Simulation summary

When In5P3Sb2(1 0 0) surface (No. 119) (6.5 Å film) is calculated with DFT-PBEsol, the ionisation energy is 4.67 eV.

When the (1 0 0) surface of TiVO4 (titanium vanadium oxide) (No. 31) (4.4 Å film) is calculated with DFT-r2SCAN, the ionisation energy is 5.73 eV.

When the (010) surface of InGa3N4 (Cm) (6.5 Å film) is calculated with DFT-PBEsol, the ionisation energy is 5.69 eV.

When LiPS3(1 1 0) surface (No. 12) (11.3 Å film) is calculated with vdW-DF2, the ionisation energy is 6.42 eV.

We ran PBE+D3(BJ) on a free-standing 2D crystal of Bi2BrI5 (No. 8) (2 layers) (remark: doubtful) and found that its ionisation energy is 6.48 eV.

When Sb2STe2(0 1 0) surface (No. 12) (4.1 Å film) is calculated with DFT-PBE, the ionisation energy is 5.17 eV.

We ran PBEsol+D3 on a free-standing 2D crystal of BiSbTe3 (No. 10) (2 layers) and found that its ionisation energy is 4.83 eV.

When zinc blende gallium phosphide(1 1 0) surface (No. 216) (9.7 Å film) is calculated with DFT-PBE, the ionisation energy is 5.33 eV. Measurements on it find an ionisation energy of 5.98 eV (single crystal, (110) face, 1x1 surface).

We ran DFT-PBEsol on the (1 0 0) surface of Ga2Al3Sb5 (gallium aluminum antimonide) (No. 5) (14.6 Å film) and found that its ionisation energy is 4.57 eV.

When a free-standing 2D crystal of Ta2MoO8 (tantalum molybdenum oxide) is calculated with r2SCAN+D3(BJ) (remark: doubtful), the ionisation energy is 9.22 eV.

When a film, in (110) orientation, of indium arsenide (InAs) (about 9 Å thick, with Sb for the outermost As) is calculated with PBE+D3(BJ), the ionisation energy is 4.43 eV.

We ran HSEsol on a film, in (0001) orientation, of magnesium metastannate (MgSnO3) (about 10 Å thick) and found that its ionisation energy is 7.39 eV.

We ran rSCAN on chalcopyrite zinc silicon arsenide(1 1 0) surface (7.9 Å film) and found that its ionisation energy is 5.36 eV.

When the (0 0 1) surface of KNaTe (potassium sodium telluride) (No. 62) (4.7 Å film) is calculated with DFT-PBEsol, the ionisation energy is 3.22 eV.

We ran rev-vdW-DF2 on a sheet of alpha-GeSe (Pnma) (2 layers) and found that its ionisation energy is 4.71 eV. In experiments on GeSe (orthorhombic layered, Pnma), the ionisation energy is 5.48 eV (XPS).

We ran DFT-PBEsol on delafossite copper indium oxide(11-20) surface (9.9 Å film) and found that its ionisation energy is 4.63 eV.

We ran DFT-PBE on a film, in (100) orientation, of zirconia (ZrO2) (about 8 Å thick, with S for the outermost O) and found that its ionisation energy is 6.45 eV.

When PbFCl-type zirconium oxysulfide(1 0 0) surface (5.4 Å film) is calculated with DFT (LDA), the ionisation energy is 5.98 eV.

When a sheet of BiSbS3 (C2/m) (2 layers) is calculated with PBE+D3(BJ), the ionisation energy is 6.04 eV.

When a free-standing 2D crystal of orthorhombic germanium monosulfide (4 layers) is calculated with PBE0@PBE, the ionisation energy is 5.57 eV. As measured, GeS (orthorhombic (GeS-type, Pnma)) has an ionisation energy of 5.7 eV (photoemission).

We ran DFT-PBEsol on a free-standing 2D crystal of Si4H and found that its ionisation energy is 4.73 eV.

We ran PBE+D3 on a free-standing 2D crystal of indium monosulfide (InS) (No. 194) (1 layer) and found that its ionisation energy is 6.25 eV.

We ran DFT-r2SCAN on the (0 1 0) surface of Na-Zn-Sn compound Na6ZnSn2 (No. 12) (5.5 Å film) and found that its ionisation energy is 2.27 eV.

We ran DFT-r2SCAN on SnSiO4(1 0 0) surface (No. 113) (9.1 Å film) and found that its ionisation energy is 7.72 eV.

When Al5As4Sb(11-20) surface (No. 160) (6.1 Å film) is calculated with DFT-PBEsol, the ionisation energy is 5.15 eV.

We ran PBE+D3(BJ) on a free-standing 2D crystal of gallium(II) sulfide (GaS) (No. 166) (1 layer) and found that its ionisation energy is 6.23 eV. As measured, GaS (P63/mmc) has an ionisation energy of 6.5 eV (ultraviolet photoemission in ultrahigh vacuum).

When the (010) surface of BaSnS2 (P21/c) (6.0 Å film) is calculated with DFT-r2SCAN, the ionisation energy is 4.11 eV.

We ran DFT-r2SCAN on the (010) surface of InGa2AlP4 (Cm) (5.9 Å film) and found that its ionisation energy is 5.85 eV.

When a free-standing 2D crystal of r-boron nitride (No. 160) (3 layers) is calculated with DFT (LDA) (remark: doubtful), the ionisation energy is 5.95 eV.

When a sheet of Bi6Te6SeS2 is calculated with DFT-HSE06, the ionisation energy is 5.89 eV.

When the (1 0 0) surface of Cs2PdI6 (cesium palladium iodide) (No. 139) (4.4 Å film) is calculated with DFT-PBEsol, the ionisation energy is 5.66 eV.

We ran DFT-PBE on the (100) surface of TiO2(B) (C2/m) (17.6 Å film) and found that its ionisation energy is 7.45 eV. Experiment gives TiO2 (anatase, I41/amd) an ionisation energy of 7.3 eV (valence band maximum relative to vacuum).